Calculated properties

Measurements on SiS2 (I-42d) find a volume of 21.34 Å³/atom (diffraction). When silicon(IV) sulfide (P4_2/mnm) is calculated with PBE+D3(BJ), the atomic volume is 17.0 Å^3/atom.

When MoS1.5Se0.5 (alloy, P63/mmc) is measured, the optical gap is 1.79 eV (1 layer, photoluminescence). We ran HSE06@PBE on ordered MoS1.5Se0.5 (Pmn2_1) ((010) biaxial strain, ε = -3%) and found that its calculated band gap is 1.33 eV.

When Al3Sc2B3N8 (Pm) (under an applied pressure of 4 GPa) is calculated with r²SCAN, the calculated direct gap E_g,dir is 2.561 eV.

We ran optB86b-vdW on a 2D sheet of Bi3SbTe6 (uniaxial strain ε_xx = +2%, x ∥ shortest lattice vector) and found that its conduction band minimum below the vacuum level is 4.75 eV.

When Y3Sc2InN6 (Cm) (-1.5% biaxial strain in the (010) plane) is calculated with PET-OMat-S (machine-learned potential), the E(ε) − E(0) is 6.957 meV per atom and the average in-plane stress (tensile positive) is -5.597 GPa.

We ran GGA-PBEsol on In2PO5 (P-1) ((001) biaxial strain, ε = -0.5%) and found that its E(ε) − E(0) is 0.531 meV per atom and its average in-plane stress (tensile positive) is -1.041 GPa.

When CdMn2SnO6 (P-3m1) is calculated with GGA-PBEsol, the atomic volume is 11.8 Å^3/atom.

When PbRuFe2 (Fm-3m) is calculated with r²SCAN, the net magnetization is 1.71 μ_B/atom.